First-principles data

Within hybrid DFT (HSE06), Ba2Ga4Te5Se3 (Pm) is found to have a volumetric mass density of 5.041 g/cm³, a mean NN distance of 2.644 angstrom, an a of 6.616 angstrom, a cell length b of 11.97 angstrom, a unit-cell parameter c of 6.689 angstrom and a lattice parameter β (conventional cell) of 117.3 degrees. Within DFT (r2SCAN), Ge1 Sn9 (R3m, rhombohedral) (ε_biax = +1.5% in the (0001) plane) (remark: without LO-TO splitting) is found to have a highest optical phonon frequency at Γ of 212 1/cm. Ga5AlN2P4 (P3m1) (+1.6% biaxial strain in the (11-20) plane) was studied in DFT (r2SCAN), where its theoretical band gap equals 0.00 eV. Within DFT-PBEsol, MoFe5 (C2/m) is found to have a formation energy from the elements of 0.04 eV atom⁻¹. Ag1 Cl4 Cu3 (I-42m, tetragonal) ((001) biaxial strain, ε∥ = +1.6%, ε⊥ = 0) was studied in DFT (r2SCAN) (remark: without LO-TO splitting), where its highest optical phonon frequency at Γ equals 230 1/cm. Within rVV10, I2 Lu2 Pb1 (R-3m, rhombohedral) (ε_biax = -1.5% in the (0001) plane) is found to have a V/N of 33.9 A^3/atom. InAl4SbAs4 (R3m) (-0.5% biaxial strain in the (11-20) plane) was studied in DFT (r2SCAN), where its theoretical band gap equals 1.08 eV. Cu3 Ir1 (Pmm2, orthorhombic) was studied in revTPSS (remark: doubtful), where its Fermi-surface average of vF equals 3.803 10⁵ m/s. Within PET-MAD-S 1.6+D3(BJ) (machine-learned potential), Bi1 Cl6 In1 (P312, trigonal) (remark: without LO-TO splitting) is found to have a highest optical phonon frequency at Γ of 265 1/cm. Ca2 Hg1 S4 Zn1 (R3m, rhombohedral) was studied in vdW-DF2, where its V/N equals 28.9 A^3/atom. Within PET-OMat-S (machine-learned potential), Al5 As1 Sb4 (R3m, rhombohedral) (+3% uniaxial deformation along [1-100], cell otherwise fixed) (remark: without LO-TO splitting) is found to have a highest optical phonon frequency at Γ of 339 1/cm. Within DFT (r2SCAN), Al2 As5 Ga1 In2 (I-4m2, tetragonal) (cell parameters taken from In2GaAl2P5) (remark: without LO-TO splitting) is found to have a highest optical phonon frequency at Γ of 413 1/cm. copper aluminum disulfide (CuAlS2) (P3m1, trigonal) was studied in SevenNet-0 (machine-learned potential), where its V/N equals 18.9 A^3/atom. When CuAlS2 (I-42d) is measured, the volume is 18.57 Å³/atom (diffraction). Cu1 In1 La2 (Fm-3m, cubic) was studied in BEEF-vdW, where its V/N equals 29.0 A^3/atom. Co2FeSi (Fm-3m) (+1.5% biaxial strain in the (001) plane) was studied in DFT (r2SCAN), where its frequency of the lowest Γ-point optical mode (negative values denote imaginary frequencies) equals 253.3 1/cm. Al2 B1 P3 (Imm2, orthorhombic) (ε_biax = +2.25% in the (001) plane) was studied in DFT-PBEsol, where its strain energy per atom equals 8.950 meV atom⁻¹ and its half-trace of the in-plane stress tensor (compression negative) equals 3.635 GPa. Lu1 N2 Nb1 (P63/mmc, hexagonal) was studied in HISS, where its theoretical min. direct gap equals 0.894 eV and its direction-averaged hole mass mh (harmonic mean) equals 0.121 m0. cinnabar-type mercury selenide (ε_biax = +1.5% in the (11-20) plane) was studied in PBEsol+D3(BJ), where its V/N equals 24.2 A^3/atom. Experiment gives unstrained HgSe (F-43m) a volume of 27.98 Å³/atom (diffraction). Within DFT-PBEsol, Al1 F6 Y1 (Fm-3m, cubic) is found to have a formation energy from the elements of -3.85 eV atom⁻¹. Within hybrid DFT (HSE06), Cs2 S1 Sb2 Se1 Te2 (P1, triclinic) is found to have a V/N of 44.7 A^3/atom. Within hybrid DFT (HSE06), Ag2 Cl6 Rb1 Y1 (R-3, rhombohedral) is found to have a C33 of 17.70 GPa, a C44 of 4.14 GPa, a νH of 0.346, a longitudinal sound velocity vl (polycrystalline) of 2.609 km s⁻¹, a transverse acoustic velocity vT in polycrystalline form of 1.266 km s⁻¹ and a Debye temperature (elastic) of 132.7 K. Within DFT-PBEsol, Cd1 Mg2 Te4 Zn1 (Pmm2, orthorhombic) is found to have an average ε∞ of 7.090 and a mean long-wavelength refractive index of 2.663. Within DFT-PBEsol, Sr2Mg3O5 (Immm) (remark: doubtful) is found to have a direction-averaged hole mass mh (harmonic mean) of 0.798 m0. Cd1 Cu1 La2 Si2 (P-6m2, hexagonal) was studied in r2SCAN+D4, where its V/N equals 23.1 A^3/atom.